Calculated properties

crystal & symmetry & system & functional & remark & result & measured \\
\hline
CaW2B6 & Immm & - & rev-vdW-DF2 & - & DOS near E$_F$ (about ±0.4 eV) 0.277 states/eV per atom & - \\
Ca$_6$Cu$_2$N$_4$OS & I4/mmm & - & r²SCAN & - & DOS near E$_F$ (about ±0.4 eV) 0.472 states/eV per atom; enthalpy of mixing ΔH$_{mix}$ from the P4/mmm end members Ca$_3$CuN$_2$O and Ca$_3$CuN$_2$S 29.22 meV per atom & - \\
PtAg3 & Pm-3m & Sb substituting for Ag, 1 in 24 & r²SCAN & - & DOS near E$_F$ (about ±0.4 eV) 0.257 states/eV per atom & - \\
MgO$_4$V$_2$ & I4$_1$/amd & - & v2-sregTM & - & DOS near E$_F$ (about ±0.4 eV) 0.443 states/eV per atom; maximum spin magnetic moment on a single atom 1.657 μB & ordered moment 0.7 μB (for V, neutron diffraction) \\
IrO$_2$ & Pa$\bar{3}$ & - & MS-PBEl & - & DOS near E$_F$ (about ±0.4 eV) 0.613 states/eV per atom & - \\
K$_3$S$_4$W & I$\bar{4}$3m & - & HISS & - & DOS near E$_F$ (about ±0.4 eV) 0.520 states/eV per atom & - \\
Al$_3$Ir$_2$Rh & P4/mmm & neutral Rh-site vacancy (VRh), supercell size: 24 atoms & vdW-DF & - & DOS near E$_F$ (about ±0.4 eV) 0.253 states/eV per atom & - \\
Ir5Rh3 & P4/mmm & Ag substituting for Rh (site 2 of 2), 16.7% Ag & HSE & - & DOS near E$_F$ (about ±0.4 eV) 0.776 states/eV per atom & - \\
Co$_4$Ge$_4$VW$_3$ & Pm & - & SOGGA & - & DOS near E$_F$ (about ±0.4 eV) 0.734 states/eV per atom & - \\
TaNbW6 & Cmmm & neutral Nb vacancy, 32-atom cell & vdW-DF3-opt2 & - & DOS near E$_F$ (about ±0.4 eV) 0.540 states/eV per atom & - \\
Cu$_3$Sn & P6$_3$/mmc & substitutional Ge on the Sn site (GeSn), substituted fraction x = 1/6 & r²SCAN & - & DOS near E$_F$ (about ±0.4 eV) 0.266 states/eV per atom & - \\
Ru3Pt & P63/mmc & - & r²SCAN & - & DOS near E$_F$ (about ±0.4 eV) 1.080 states/eV per atom & - \\
Ga$_4$Ge$_3$Sr$_2$Zn & P$\bar{4}$m2 & neutral Ge-site vacancy (VGe) (4-fold site), supercell size: 40 atoms & GGA-PBEsol & - & DOS near E$_F$ (about ±0.4 eV) 0.302 states/eV per atom & - \\
Al$_3$Ba$_2$In$_5$ & P$\bar{4}$m2 & neutral In-site vacancy (VIn) (site 3 of 4), supercell size: 30 atoms & r²SCAN & - & DOS near E$_F$ (about ±0.4 eV) 0.299 states/eV per atom & - \\
Sr2TiOsO6 & Fm-3m & neutral Sr vacancy, 40-atom cell & GGA-PBEsol & - & DOS near E$_F$ (about ±0.4 eV) 0.466 states/eV per atom & - \\
Ca2Zn4AlGe3 & P-4m2 & Si substituting for Ge (5-fold site), 1 in 12 & r²SCAN & - & DOS near E$_F$ (about ±0.4 eV) 0.176 states/eV per atom & - \\
GeRh$_2$SiSr & Cmme & substitutional Al on the Si site (AlSi), substituted fraction x = 1/6 & rev-vdW-DF2 & - & DOS near E$_F$ (about ±0.4 eV) 0.489 states/eV per atom & - \\
SrFe2In3 & Cmcm & - & GGA-PBEsol & not the ground state & DOS near E$_F$ (about ±0.4 eV) 0.884 states/eV per atom; near-E$_F$ spin polarization -45.87 %; maximum spin magnetic moment on a single atom 2.195 μB & - \\
Hf2NbMn8Al & P3m1 & Sc substituting for Hf (next to 3 Al, 12 Mn and 1 Nb), 1 in 6 & GGA-PBEsol & - & DOS near E$_F$ (about ±0.4 eV) 1.215 states/eV per atom; near-E$_F$ spin polarization 2.90 %; maximum spin magnetic moment on a single atom 0.498 μB & - \\
HfCr3 & C2/m & Ti substituting for Hf (16-fold site), 1 in 9 & r²SCAN & - & DOS near E$_F$ (about ±0.4 eV) 0.723 states/eV per atom & - \\
Al$_4$Co$_2$PtRu & C2/m & substitutional Ni on the Co site (NiCo), substituted fraction x = 1/8 & vdW-DF & - & DOS near E$_F$ (about ±0.4 eV) 0.356 states/eV per atom & - \\
Cu$_3$Si & Pmmn & substitutional Ni on the Cu site (NiCu) (site 1 of 2), substituted fraction x = 1/24 & vdW-DF2 & - & DOS near E$_F$ (about ±0.4 eV) 0.274 states/eV per atom & - \\
beta′-Mg$_9$Si$_5$ & - & substitutional Mo on the Mg site (MoMg) (11-fold site), substituted fraction x = 1/18 & DFT-LDA & - & DOS near E$_F$ (about ±0.4 eV) 0.294 states/eV per atom & - \\
CaCdO$_2$ & P4/mmm & - & HSE & - & DOS near E$_F$ (about ±0.4 eV) 0.034 states/eV per atom & - \\